First-principles data

Compound; Space group; System; measured; Functional; Remark; Result
Ba3SrRu2O9; C2/c; -; -; DFT-r2SCAN; -; "distance to the convex hull 0.0 meV per atom; E_coh per atom 5.39 eV atom⁻¹; ρ_calc 6.02 g cm⁻³"
Ba2LaCu2TaO8(102) surface; P4/mmm; top layer half a layer of LaO, then O; -; DFT-r2SCAN; -; "outward shift δz of outer O atoms with respect to mid-slab -0.23 Å; outward shift δz of outer La atoms with respect to mid-slab -0.23 Å"
brownmillerite Sr2In2O5(010) surface; -; top layer half a layer of O, then O; -; DFT-r2SCAN; -; E_surf 1.12 J m⁻²
wolframite-type gallium orthotantalate; P2/c; W-on-Ta substitution; -; DD-RSH-CAM; -; "ZPL position for hole capture by a center of charge 0 4.21 eV; reorganisation energy λ for hole capture by a centre of charge 0 1.10 eV; average vibrational quantum for hole capture by a center of charge 0 86 meV; Huang–Rhys factor (lower bound) for hole capture in the 0 charge state 12.8; classical barrier ΔE_b for non-radiative hole capture in the 0 charge state 2.20 eV; luminescence band maximum for radiative capture of a hole by the defect with charge 0 3.11 eV"
ordered Rb0.5Li0.5Br(100) surface; Cmcm; top layer RbLiBr2, then RbLiBr2, from the bulk band edges; -; r2SCAN+rVV10; -; electron affinity 1.60 eV
Ca3Ni8Cu; R-3m; migration of the Ni vacancy, path: the easiest; -; r2SCAN on a learned potential's paths; -; E_mig 1.00 eV
Ag3BiCd2O6; C2/m; Ag vacancy, site 4g at 0 0.35 0, in equilibrium with the phases into which the crystal would decompose; -; r2SCAN with HSE06 band edges; further charges may be stable; formation energy (E_F = E_g/2) 1.92 eV
Ni2Si0.75Ge0.25O4; Fd-3m; random alloy; -; DFT-HSE06; -; calculated band gap E_g 4.78 eV
TiSnO3; P21/m; interstitial Sn; -; r2SCAN+rVV10 with HSE06 band edges; further charges may be stable; emission bandwidth at 300 K for electron capture by a center of charge +4 0.43 eV
BaSr2GaO4F; I4/mcm; (112) surface, ending in half a plane of Ba2Sr2O2 over 2 O, from the bulk band edges; -; DFT-r2SCAN; -; E_vac − E_VBM 3.26 eV
alpha-Si3N4; P31c; interstitial Zn; -; r2SCAN with HSE06 band edges; further charges may be stable; "number of unpaired electrons per defect of charge +2 0.00; number of unpaired electrons per defect of charge +1 1; number of unpaired electrons per defect of charge 0 0.00; number of unpaired electrons per defect of charge -2 0.00"
In2BP3O12(10-11) surface; P63/m; top layer half a layer of O, then P, from the bulk band edges; -; DFT-r2SCAN; -; E_vac − E_VBM 8.35 eV
InSb(P2O7)2(100) surface; Pna21; top layer O, then O, half a layer of O and O; -; DFT-r2SCAN; -; "filled surface-state level above E_v 1.96 eV; onset of empty surface states below the bulk CB edge 0.97 eV; isotropic part of the surface stress tensor (positive for tension) 1.3 N/m"
Na8Ga2O7; P21/c; Si on Ga's site, site 4e at 0.41 0.2 0.23; -; r2SCAN with HSE06 band edges; -; "(+1/0) CTL above the VBM 3.90 eV; (+1/0) CTL below the CBM 0.08 eV"
BaZnS2; Pnma; (001) surface, ending in S over Ba; -; r2SCAN+rVV10; -; isotropic part of the surface stress tensor (positive for tension) 0.0 N/m
Sr2ScGaS5; Cmc21; Ga vacancy, in the growth environment that most promotes this defect; -; r2SCAN with HSE06 band edges; -; "defect formation energy at the valence band maximum (q = +3) -0.20 eV; defect formation energy at the valence band maximum (q = +2) 0.03 eV; defect formation energy at the valence band maximum (q = +1) 0.39 eV; defect formation energy at the valence band maximum (q = 0) 1.96 eV; defect formation energy at the valence band maximum (q = -1) 2.90 eV; defect formation energy at the valence band maximum (q = -2) 4.58 eV"
Ge0.733Y0.267Te; Fm-3m; random solid solution; -; r2SCAN+rVV10; The cell didn't keep the structure that is given, since its atoms moved up to 1.3 Å from their sites, so its values are those of a distorted form; "average length of the germanium–tellurium bonds in this structure 3.11 Å; average length of the yttrium–tellurium bonds in this structure 3.10 Å"
V0.5Sb1.5O5; C2/c; random solid solution; -; DFT-r2SCAN; -; "mixing enthalpy -0.1 meV per atom; regular-solution coefficient of the mixing energy -0.003 eV per shared site; ρ_calc 6.10 g cm⁻³; deviation from Vegard's law, (V − V_Vegard)/V_Vegard 0.2 %"
1T-hafnium(IV) selenide; -; Sc-on-Hf substitution; -; r2SCAN+rVV10 with HSE06 band edges; -; "(0/-1) CTL above the VBM 0.01 eV; (0/-1) CTL below the CBM 1.14 eV"
GeAsSe; Pnna; As vacancy, in the growth environment that most promotes this defect; -; r2SCAN+rVV10 with HSE06 band edges; -; "defect formation energy at the valence band maximum (q = +3) 1.46 eV; defect formation energy at the valence band maximum (q = +2) 1.34 eV; defect formation energy at the valence band maximum (q = +1) 1.45 eV; defect formation energy at the valence band maximum (q = 0) 2.14 eV; defect formation energy at the valence band maximum (q = -1) 3.01 eV; defect formation energy at the valence band maximum (q = -2) 5.02 eV"
YMoO4(11-1) surface; C2/c; top layer half a layer of O, then Mo; -; r2SCAN+U; -; isotropic part of the surface stress tensor (positive for tension) -1.4 N/m
rocksalt calcium monosulfide; -; interstitial H; -; r2SCAN with HSE06 band edges; -; PL FWHM (300 K, hole capture, initial charge -1) 0.52 eV
SrTiO3; P4mm; (100) surface, ending in half a plane of TiO2 over SrO, from the bulk band edges; SrTiO3 (cubic perovskite, Pm-3m): ionisation energy = 7.5 eV ((001) face, photoelectron spectroscopy); DFT-r2SCAN; -; E_vac − E_VBM 5.79 eV
K3CeP2S8; P21/c; (100) surface, ending in P over 2 S; -; r2SCAN+rVV10; -; local moment on the cerium atoms nearest the surface 0.78 μB